Calculated properties

Na3ScF6 (P21/c) was studied in DFT-PBEsol, where its atomic volume equals 13.1 Å3/atom. In the lab, Na3ScF6 (P21/c) shows a volume of 13.20 Å³/atom (diffraction).
KCrTe2 (R-3m) was studied in vdW-DF-cx, where its max. atomic spin moment m_s equals 3.205 Bohr magnetons.
Al substituting for Mg in Mg6SiO8 (Fm-3m) (1 in 12) was studied in PBEsol+D3 (remark: doubtful: it includes the strain energy of another functional's geometry), where its energy of substitution equals 2.82 eV.
An In-on-Sn substitution in chalcopyrite CdSnAs2 (I-42d) (sublattice concentration 1/8) was studied in DFT-HSE06, where its theoretical widest gap in the density of states around E_F equals 0.206 eV and its theoretical HOMO-LUMO gap equals 0.000 eV. In the lab, undoped CdSnAs2 (chalcopyrite, I-42d) shows a band gap of 0.26 eV (298 K).
The (10-10) surface of Ca2YGa6 (P6/mmm) (12.7 Å film) was studied in HSE12s (remark: doubtful: it includes the strain energy of another functional's geometry), where its surface energy σ equals 0.95 J m⁻².
Within r²SCAN-L, Al2SnSe (I-42d) is found to have an atomic volume of 26.9 Å3/atom.
A nanosheet of GeSeTe (P3m1) (4L) was studied in HSE06+D3(BJ) (remark: doubtful), where its E_vac − E_F equals 5.29 eV.
Within DFT-r2SCAN, the Ag5Sn(010) surface (Cmmm) (film 6.0 angstroms in thickness) is found to have an E_vac − E_F of 4.10 eV.
Within DFT (LDA), the Cu2SiTe3(010) surface (Cc) (film 18.7 angstroms in thickness) is found to have a theoretical energy band gap of 0.00 eV.
Neutral Te on the Cd site (next to 4 Se) in CdHgSeTe (P3m1) (simulation box of 32 atoms) was studied in DFT-r2SCAN, where its mean outward displacement of first-shell atoms from the defect site equals 0.146 angstrom and its max. displacement of host atoms equals 0.503 angstrom.
A neutral missing Pt atom in LaPtGaN (P4/nmm) (32-atom supercell, elemental reference states) was studied in DFT-r2SCAN, where its energy of formation equals 2.36 eV.
A neutral missing As atom in La8PtAs3Te4 (R-3m) (32-atom supercell, elemental reference states) was studied in PET-OMat-S (machine-learned potential), where its energy of formation equals 3.93 eV.
Within DFT-PBEsol, a Zr-on-Ca substitution (12-fold site) in Ca3Zn2Ga9 (C2/m) (sublattice concentration 1/6) is found to have a N(E) within ~0.4 eV of E_F of 0.314 states/eV per atom.
Within DFT-HSE06, the (100) surface of Sc2Zn2Sn (P4/mbm) (10.2 Å film) is found to have an E_vac − E_F of 3.42 eV.
Within DFT-PBEsol, AgSi2As3 (Cc) is found to have an atomic volume of 22.1 Å3/atom.
Within HISS, the (001) surface of Sr2SnS3 (C2/c) (11.9 Å film) is found to have a theoretical energy band gap of 2.70 eV.
the Ni3Fe(0001) surface (P63/mmc) (film 8.0 angstroms in thickness) was studied in r²SCAN+rVV10, where its surface energy σ equals 2.54 J m⁻².
Ge substituting for Al (site 1 of 2) in Ga2AlAs3 (R3) (1 in 8) was studied in DFT-PBEsol (remark: doubtful), where its energy of substitution equals 1.50 eV.
the MgPt2Al(100) surface (I4/mmm) (film 6.1 angstroms in thickness) was studied in r²SCAN+rVV10, where its E_vac − E_F equals 4.47 eV.
the BaCd2(110) surface (Imma) (film 6.6 angstroms in thickness) was studied in DFT-r2SCAN, where its N(E) within ~0.2 eV of E_F equals 0.858 states/eV per atom.
A slab model of the (111) surface of La6In2N (slab thickness of about 12 Å, indexed in the ordered cell, In atoms nearest the surface replaced with Tl) was studied in DFT-PBEsol, where its E_vac − E_F equals 3.05 eV.
Within DFT-HSE06, the Zn3S2Se(10-10) surface (P31m) (film 17.3 angstroms in thickness) is found to have a mean nearest-neighbor separation of 2.342 angstrom, a slab thickness between the outermost nuclei of 16.10 angstrom and a shortest nearest-neighbor distance of 2.258 angstrom.
Within N12, the Nb2Fe(100) surface (I4/mmm) (film 7.8 angstroms in thickness) is found to have an E_vac − E_F of 3.63 eV.
TaMnCo2 (Fm-3m) was studied in DFT-r2SCAN, where its atomic volume equals 13.2 Å3/atom.
Within DFT-HSE06, a Sn-on-Al substitution (site 1 of 2) in In2GaAl3Sb6 (Pmm2) (sublattice concentration 1/6) is found to have a theoretical widest gap in the density of states around E_F of 0.297 eV and a theoretical HOMO-LUMO gap of 0.000 eV.
the ZrAg2(100) surface (I4/mmm) (film 7.0 angstroms in thickness) was studied in DFT (LDA), where its N(E) within ~0.2 eV of E_F equals 1.113 states/eV per atom.
Within DFT-PBEsol, the ScZrRuFe(110) surface (F-43m) (film 6.7 angstroms in thickness) is found to have a N(E) within ~0.2 eV of E_F of 1.205 states/eV per atom, a spin polarization near the Fermi level of -46.70 % and a max. atomic spin moment m_s of 2.045 Bohr magnetons.
The (100) surface of ScCuSSe (C2/m) (12.4 Å film) was studied in DFT-HSE06, where its theoretical energy band gap equals 1.70 eV.
Within LAK, the CdAlAsSe(11-20) surface (R3m) (film 4.1 angstroms in thickness) is found to have an ionization potential of 5.96 eV.
A neutral missing Ga atom (next to 2 Ga, 6 Zn and 4 Zr) in Zr2Zn3Ga3 (Pmmm) (simulation box of 32 atoms) was studied in r²SCAN+SOC, where its N(E) within ~0.4 eV of E_F equals 0.312 states/eV per atom.
Within DFT-r2SCAN, the Ta2S3(110) surface (P21/m) (film 11.4 angstroms in thickness) is found to have a surface energy σ of 1.50 J m⁻².
Hg2SnGeAs3P (P1) was studied in DFT-r2SCAN, where its atomic volume equals 26.2 Å3/atom.